First-principles data

compound  symmetry  case  experiment  theory  remark  calculated energy band gap [eV]
W3Al  R-3m, #166  -  -  optB88-vdW  -  0.00
NbTaNa2O6  R3, #146  -1.5% biaxial strain in the (0001) plane  -  HSE06@PBE  -  4.71
Ga4InAuSe8  F-43m, #216  on the lattice of AuInCr4Se8  -  GGA-PBEsol  -  0.00
Bi5Sb3Te12  Pm, #6  -  -  PBE0@PBE  -  1.58
HgCaF2I2  R-3m, #166  -  -  GGA-PBE  -  2.27
TiZr2HfO8  P2, #3  P2 order with 25% unlike pairs  -  WC  -  2.98
Al2NP  R3m, #160  -0.5% uniaxial strain along [11-20]  -  PBE+D3(BJ)  -  0.00
NbNO  I41md  +2% uniaxial strain along [110]  NbNO (P21/c): band gap 2.1 eV (film)  GW (G0W0 from PBE)  -  1.78
InAlP2  P-4m2  -  Al0.5In0.5P (alloy, F-43m): smallest direct gap 2.61 eV (film, 6e+17 carriers per cm³, p-type cladding layer in laser structure, photoreflectance)  GW (G0W0 from PBE)  -  2.24
NiPd3FeMn3  Imm2, #44  +1.5% uniaxial strain along [100]  -  AM05  not the ground state  0.00
InBiSTe2  -  two-dimensional structure  -  PBEsol+D3(BJ)  -  0.60
cubic perovskite yttrium orthoaluminate  -  at 2.5 GPa  -  PBE0@PBE  -  5.42
GaInO3  R3c, #161  +3% uniaxial strain along [0001]  unstrained GaInO3 (β-Ga2O3 type, C2/m): band gap 3.3 eV (approximate)  r²SCAN  -  2.32
FeSe  Fm-3m  at 3 GPa  -  GGA-PBEsol  -  0.00
MoTaV2S8  P-6m2, #187  +2.25% biaxial strain in the (0001) plane  -  GGA-PBEsol  -  0.00
Ge7C  P3m1, #156  -  -  r²SCAN  -  0.00
zincblende cadmium telluride  -  -  band gap 1.56 eV (zincblende, 300 K)  HSE  -  1.17
TlCl  Pm-3m  -  band gap 3.2 eV (cubic)  B3PW91  -  3.29
Zr5HfN6  C2/m, #12  +1.5% uniaxial strain along [010], other dimensions held  -  GGA-PBEsol  -  0.00
Mg6S5Se  P3m1  -  -  HSE06@PBE  -  3.72
AgInSb2  P-6m2  -  -  r²SCAN  -  0.00
10H-silicon carbide  P3m1, #156  +1.2% biaxial strain in the (0001) plane  unstrained SiC (4H): band gap 3.2 eV (approximate value)  LDA  -  1.91
Pd5GaAs  P4/mmm  -  -  GGA-PBEsol  -  0.00
Ga3In5S8  P3m1, #156  -  -  LDA  -  0.68